{"compound": "MoNi4", "space_group": "I4/m", "system": "(110) surface, 8.1 Å film", "method": "DFT (LDA)", "density of states within about 0.2 eV of the Fermi level [states/eV per atom]": 1.200}
{"compound": "orthorhombic ordered LaNiGa1.5Al0.5", "space_group": "No. 65", "system": "(100) slab, 8.5 Å film", "method": "DFT (r2SCAN)", "density of states within about 0.2 eV of the Fermi level [states/eV per atom]": 0.944}
{"compound": "orthorhombic ordered W0.5Mo0.5", "space_group": "No. 65", "system": "(100) slab, 4.7 Å film", "method": "DFT (PBEsol)", "density of states within about 0.2 eV of the Fermi level [states/eV per atom]": 1.850}
{"compound": "monoclinic Sr2LaTaAs4", "space_group": "No. 12", "method": "DFT (PBE)", "density of states within about 0.2 eV of the Fermi level [states/eV per atom]": 0.205}
{"compound": "rhombohedral MgAl", "space_group": "No. 166", "method": "DFT (r2SCAN)", "density of states within about 0.2 eV of the Fermi level [states/eV per atom]": 0.399, "mean Fermi velocity [10⁵ m/s]": 12.50}
{"compound": "oP10-FeB4", "system": "(010) slab, 7.9 Å film", "method": "DFT (PBEsol)", "density of states within about 0.2 eV of the Fermi level [states/eV per atom]": 0.331, "spin polarisation near the Fermi level [%]": -17.74, "largest spin moment on one atom [μB]": 0.489}
{"compound": "1T-TiSe2", "system": "atomically thin sheet, 3 layers", "method": "DFT (r2SCAN)", "density of states within about 0.2 eV of the Fermi level [states/eV per atom]": 0.225}
{"compound": "rhombohedral CdSnP2", "space_group": "No. 160", "system": "(11-20) slab, 6.2 Å film", "method": "DFT (PBEsol)", "remark": "doubtful", "density of states within about 0.2 eV of the Fermi level [states/eV per atom]": 0.206}
{"compound": "orthorhombic ordered Sn0.25Si0.75", "space_group": "No. 51", "method": "DFT (LDA)", "density of states within about 0.2 eV of the Fermi level [states/eV per atom]": 0.106}
{"compound": "CuPt-ordered Ga2AsSb", "space_group": "R3m", "method": "AM05", "remark": "doubtful", "density of states within about 0.2 eV of the Fermi level [states/eV per atom]": 0.030}
{"compound": "epsilon-Ag3Sn", "space_group": "Pmmn", "system": "(100) surface, 7.1 Å film", "method": "DFT (PBEsol)", "remark": "doubtful: the k-mesh, or the interpolation on it, may be too coarse", "density of states within about 0.2 eV of the Fermi level [states/eV per atom]": 0.304}
{"compound": "orthorhombic PtSn4", "space_group": "No. 68", "system": "(001) slab, 6.4 Å film", "method": "DFT (PBE)", "density of states within about 0.2 eV of the Fermi level [states/eV per atom]": 0.482}
{"compound": "beta1-Cu3Al", "system": "(110) slab, 6.2 Å film", "method": "DFT (LDA)", "density of states within about 0.2 eV of the Fermi level [states/eV per atom]": 0.329}
{"compound": "monoclinic TiSnS2Se2", "space_group": "No. 6", "system": "atomically thin sheet, 2 layers", "method": "DFT (LDA)", "density of states within about 0.2 eV of the Fermi level [states/eV per atom]": 0.205}
{"compound": "L12 Fe3Ge", "method": "revPBE", "density of states within about 0.2 eV of the Fermi level [states/eV per atom]": 0.685, "spin polarisation near the Fermi level [%]": -58.99, "largest spin moment on one atom [μB]": 2.176, "lab value": "ordered moment 2.2 μB (for Fe, by magnetisation measurements)"}
{"compound": "SnSi", "space_group": "I-4m2", "system": "(100) surface, 8.0 Å film", "method": "RPBE", "density of states within about 0.2 eV of the Fermi level [states/eV per atom]": 0.429}
{"compound": "orthorhombic ZrMoIr2Si2", "space_group": "No. 26", "system": "(010) slab, 14.5 Å film", "method": "DFT (LDA)", "density of states within about 0.2 eV of the Fermi level [states/eV per atom]": 0.709}
{"compound": "MgZr2TiBi2", "space_group": "Immm", "system": "(100) surface, 4.2 Å film", "method": "DFT (PBEsol)", "density of states within about 0.2 eV of the Fermi level [states/eV per atom]": 1.192}
{"compound": "orthorhombic TaTiSi2", "space_group": "No. 65", "system": "(100) slab, 10.7 Å film", "method": "DFT (PBE)", "density of states within about 0.2 eV of the Fermi level [states/eV per atom]": 0.657}
{"compound": "orthorhombic Pt5NiSi3", "space_group": "No. 38", "system": "(010) slab, 5.6 Å film", "method": "DFT (PBE)", "density of states within about 0.2 eV of the Fermi level [states/eV per atom]": 0.470}
{"compound": "zincblende FeN", "space_group": "No. 216", "method": "DFT (r2SCAN)", "density of states within about 0.2 eV of the Fermi level [states/eV per atom]": 0.546, "mean Fermi velocity [10⁵ m/s]": 4.078}
{"compound": "orthorhombic ordered Zr0.5Ti0.5GeSi", "space_group": "No. 22", "system": "(110) slab, 6.5 Å film", "method": "r²SCAN+rVV10", "density of states within about 0.2 eV of the Fermi level [states/eV per atom]": 0.455}
{"compound": "Sr2Ag2AsPb", "space_group": "P-6m2", "system": "(11-20) surface, 9.4 Å film", "method": "PBE+D3(BJ)", "density of states within about 0.2 eV of the Fermi level [states/eV per atom]": 0.699}
{"compound": "rock-salt TiN", "space_group": "Fm-3m", "method": "DFT (PBE)", "density of states within about 0.2 eV of the Fermi level [states/eV per atom]": 0.408, "mean Fermi velocity [10⁵ m/s]": 7.234}